First-principles data

Task: estimate the r2SCAN0 result for hexagonal aluminum nitride (AlN) (space group P63/mmc) (started as NiAs type).
Answer: calculated band gap 7.5 eV
When AlN (hexagonal, P63mc) is measured, the band gap is 6.28 eV (0 K).

Q: What does PBE give for trigonal Sn2Pb5Si (space group P3m1)?
A: The calculated band gap is 0.0 eV.

Q: What does PBEsol give for orthorhombic NbV (space group Cmmm) (+1.2% biaxial strain in the (010) plane)?
A: The calculated band gap is 0.0 eV.

Q: What does PBE give for sigma-Ta2Al (space group P42/mnm) (at 2.5 GPa)?
A: The calculated band gap is 0.0 eV.
In the lab, Ta2Al (P42/mnm) at ambient pressure shows a band gap of 0 eV (metallic, no gap).

Q: What does LAK give for tetragonal Ta2W2TiC5 (space group I4/mmm)?
A: The calculated band gap is 0.0 eV.

Q: What does PBEsol give for Sn7PbO8 (space group Cm)?
A: The calculated band gap is 1.1 eV.

Q: What does HSE06@PBE give for beta-silicon tetrabromide (+1.5% biaxial strain in the (100) plane)?
A: The calculated band gap is 5.3 eV.

Q: What does SCAN give for K2NiF4-type Sr2VO4 (+1.5% biaxial strain in the (110) plane)?
A: The calculated band gap is 0.0 eV.
When Sr2VO4 (I4/mmm) is measured, the band gap is 0.2 eV (film, optical conductivity).

Q: What does PBEsol give for rhombohedral LuAgPF (space group R3m)?
A: The calculated band gap is 0.4 eV.

Q: What does HSE03 give for LaLuO3 (space group P3m1) (on the lattice of LaScO3)?
A: The calculated band gap is 5.4 eV.
In experiments on unstrained LaLuO3 (perovskite, Pnma), the optical gap is 5.6 eV.

Task: estimate the r2SCAN result for trigonal HgZn3S4 (space group P3m1).
Answer: calculated band gap 1.2 eV

Q: What does HSE03 give for monoclinic HfO2 (space group P21/c)?
A: The calculated band gap is 5.4 eV.
As measured, it has a band gap of 5.8 eV (monoclinic).

Task: estimate the PBEsol result for monoclinic zinc metastannate (ZnSnO3) (space group C2/m) (at 6 GPa).
Answer: calculated band gap 0.7 eV
Experiment gives ZnSnO3 (phase not stated) a band gap of 3.5 eV (1e+20 carriers per cm³).

Q: What does GW (G0W0@PBE) give for trigonal NaLiNb2O4 (space group P-3m1)?
A: The calculated band gap is 2.2 eV.

Q: What does HSE06@PBE give for GaB5As6 (space group Pmm2)?
A: The calculated band gap is 1.1 eV.

Q: What does PBEsol give for tetragonal BaCo2Bi2O (space group P4/mmm)?
A: The calculated band gap is 0.0 eV.